When monoclinic MgScGaSnN4 (Pm, No. 6) is calculated with PET-OMat-S (machine-learned potential), the mean atomic volume is 13.8 Å^3/atom.
We ran rVV10 on A15 V3Al and found that its formation enthalpy is -0.14 eV/atom.
We ran HSE06@PBE on monoclinic ordered Ga0.75Al0.25N (Pm, No. 6) (at 15 GPa) and found that its computed bandgap energy is 4.32 eV. Experiment gives Ga0.75Al0.25N (alloy, P63mc) a band gap of 3.95 eV (film, 106 nm, 300 K, spectroscopic ellipsometry).
We ran GGA-PBEsol on hexagonal scandium chloride (ScCl3) (P63/m, No. 176) (remark: without LO-TO splitting) and found that its highest phonon wavenumber at q = 0 (without LO–TO splitting) is 353 cm⁻¹.